Simulation summary

ScHf5 (P-62m), at 1 GPa by DFT-LDA → density of states within about 0.2 eV of the Fermi energy 0.675 states/eV per atom
BiGeSbTe4 (C2/m, No. 12), -1% biaxial strain in the (001) plane by GGA-PBE (remark: doubtful: the average over energy may be far from the value at the Fermi level itself, and can even change the other way) → density of states within about 0.4 eV of the Fermi energy 0.438 states/eV per atom
Pb2SSe (Pmm2, No. 25) by optB88-vdW → computed band-gap energy 0.50 eV; vs observed: PbS0.5Se0.5 (alloy, Fm-3m): band gap 0.33 eV (300 K)
IrO4Ta (P21/c, No. 14) by PET-OMat-S (machine-learned potential) → min. optical phonon freq. at Γ (imag. as negative) -121.6 1/cm